Simulation summary

DFT-r2SCAN gives BaZnSi in #187 a V/N of 26.7 Å³/atom. As measured, BaZnSi (P63/mmc) has a volume of 26.90 Å³/atom (diffraction).
DFT-PBE gives LiMgCuSi in #216 a V/N of 14.4 Å³/atom.